First-principles data

GGA-PBE run on rhombohedral GaInPSb (R3m, #160) finished: density = 4.974 g cm⁻³, mean nearest-neighbor separation = 2.512 angstrom, unit-cell parameter a = 4.303 angstrom, c lattice constant = 21.06 angstrom, mean distance d_avg of the 4 nearest atoms from the P site = 2.561 angstrom
GGA-PBEsol run on TlSbO3 (R-3) finished: density = 6.995 g cm⁻³, mean nearest-neighbor separation = 2.115 angstrom, unit-cell parameter a = 5.356 angstrom, c lattice constant = 21.45 angstrom, mean distance d_avg of the 6 nearest atoms from the Tl site = 3.080 angstrom [lab value: a = 5.315, c = 21.514 Å (powder, X-ray diffraction)]
GGA-PBE run on cubic TaC finished: density = 14.30 g cm⁻³, mean nearest-neighbor separation = 2.237 angstrom, unit-cell parameter a = 4.475 angstrom, mean distance d_avg of the 6 nearest atoms from the Ta site = 2.237 angstrom [lab value: density = 14.48 g/cm³ (theoretical (fully dense)), a = 4.45 Å]
GGA-PBEsol run on rhombohedral AlB3N2As2 (R3m, #160) finished: density = 4.497 g cm⁻³, mean nearest-neighbor separation = 1.841 angstrom, unit-cell parameter a = 3.148 angstrom, c lattice constant = 30.62 angstrom, mean distance d_avg of the 4 nearest atoms from the Al site = 1.908 angstrom
GGA-PBEsol run on tetragonal CuO (copper oxide) (P42/mmc, #131) finished: density = 6.192 g cm⁻³, mean nearest-neighbor separation = 1.927 angstrom, unit-cell parameter a = 2.895 angstrom, c lattice constant = 5.090 angstrom, mean distance d_avg of the 4 nearest atoms from the Cu site = 1.927 angstrom [lab value: CuO (C2/c): density = 6.45 g/cm³ (298 K)]
GGA-PBE run on cubic CsAlO2 (cesium aluminum oxide) (Fd-3m, #227) finished: density = 4.601 g cm⁻³, mean nearest-neighbor separation = 2.185 angstrom, unit-cell parameter a = 8.213 angstrom, mean distance d_avg of the 20 nearest atoms from the Cs site = 3.465 angstrom [lab value: a = 8.098 Å (diffraction)]
GGA-PBEsol run on MoCSi (I4mm) finished: density = 6.587 g cm⁻³, mean nearest-neighbor separation = 2.268 angstrom, unit-cell parameter a = 2.881 angstrom, c lattice constant = 8.265 angstrom, mean distance d_avg of the 10 nearest atoms from the C site = 2.462 angstrom
GGA-PBEsol run on orthorhombic HgInGaTe4 (mercury indium gallium telluride) (Aem2, #39) finished: density = 6.532 g cm⁻³, mean nearest-neighbor separation = 2.698 angstrom, unit-cell parameter a = 8.642 angstrom, b-axis length = 8.599 angstrom, c lattice constant = 12.26 angstrom
GGA-PBE run on rhombohedral Ge2SnTiO6 (R3m, #160) finished: density = 5.069 g cm⁻³, mean nearest-neighbor separation = 1.962 angstrom, unit-cell parameter a = 5.656 angstrom, c lattice constant = 14.47 angstrom, mean distance d_avg of the 3 nearest atoms from the Ge site = 2.025 angstrom
GGA-PBE run on rhombohedral LiBiO3 (lithium bismuth oxide) (R-3, #148) finished: density = 6.716 g cm⁻³, mean nearest-neighbor separation = 2.116 angstrom, unit-cell parameter a = 5.534 angstrom, c lattice constant = 14.76 angstrom, mean distance d_avg of the 3 nearest atoms from the Bi site = 2.121 angstrom
GGA-PBE run on tetragonal HfWSe8 (hafnium tungsten selenide) (P422, #89) finished: density = 7.063 g cm⁻³, mean nearest-neighbor separation = 2.592 angstrom, unit-cell parameter a = 5.974 angstrom, c lattice constant = 6.548 angstrom, mean distance d_avg of the 5 nearest atoms from the Se site = 2.810 angstrom
GGA-PBE run on face-centered cubic Cu finished: density = 8.838 g cm⁻³, mean nearest-neighbor separation = 2.565 angstrom, unit-cell parameter a = 3.628 angstrom, mean distance d_avg of the 12 nearest atoms from the Cu site = 2.565 angstrom [lab value: density = 8.94 g/cm³ (ccp, 293 K), a = 3.608 Å]